When Pb4Ga4GeS12 (P-42_1c) (+3.6% biaxial strain in the (001) plane, other dimensions held) is calculated with r2SCAN, the energy relative to the unstrained cell is 13.24 meV/atom and the mean in-plane stress, positive in tension is 2.177 GPa.
We ran HSE06 on Nb2Se3 (P21/m) (+1.5% shear strain between [001] and [010]) and found that its density of states within about 0.2 eV of the Fermi level is 0.271 states/eV per atom, its energy relative to the unstrained cell is 0.768 meV/atom and its shear stress is 0.803 GPa.
When Pb2CdBeTe4 (P3m1) is calculated with MVS (remark: doubtful), the mean electron mass is 0.64 m_e.
When Ba2N (R-3m) is calculated with vdW-DF3-opt2, the lowest optical phonon at the zone centre (negative if imaginary) is 62.20 cm⁻¹.
We ran LDA on Pb4GaTaO8 (Cmmm) (at 2 GPa) and found that its calculated smallest direct gap is 1.735 eV.
We ran PBEsol on VSiP (P4/nmm) and found that its lowest optical phonon at the zone centre (negative if imaginary) is 157.4 cm⁻¹.
Measurements on LaMnGe (P4/nmm) find an ordered moment of 2.41 μB (for Mn, 280 K, neutron powder diffraction). We ran PBEsol on LaMnGe (Pmmn) (spins up-down-up-down) and found that its largest spin moment on one atom is 2.851 μB and its energy relative to the parallel start is -93.34 meV per Mn atom.
When ordered TaNiAl0.5In0.5 (P-4m2) is calculated with r²SCAN+rVV10 (remark: doubtful), the mean electron mass is 0.27 m_e.
We ran HSE06+D3(BJ) on C5H10N10S2 (P-1) (remark: without LO-TO splitting) and found that its top optical phonon is 3177 cm-1.
When ordered Zn0.4Hg0.6S0.4Te0.6 (Cm) is calculated with B3PW91, the calculated smallest direct gap is 0.565 eV.
We ran SevenNet-l3i5 (machine-learned potential) on MoCoB2 (Pnma) and found that its shear modulus (Hill average) is 83.97 GPa, its Young's modulus (Hill average) is 230.6 GPa, its Poisson's ratio (Hill average) is 0.373, its longitudinal speed of sound in a polycrystal is 7.239 km/s, its transverse speed of sound in a polycrystal is 3.257 km/s and its elastic Debye temperature is 520.9 K.
We ran PBEsol on La2Cr3Si (P6_3/mmc) and found that its calculated band gap is 0.00 eV.